Computed values

According to MACE-MPA-0+D3(BJ) (machine-learned potential), PtS<sub>2</sub> in P-3m1 ((0001)-plane biaxial strain: +1%) (remark: without LO-TO splitting) has a maximum zone-center phonon frequency (no LO-TO splitting) of 320 cm⁻¹. When PtS2 (P-3m1) is measured, the highest zone-centre phonon is 343 cm⁻¹ (film, Raman).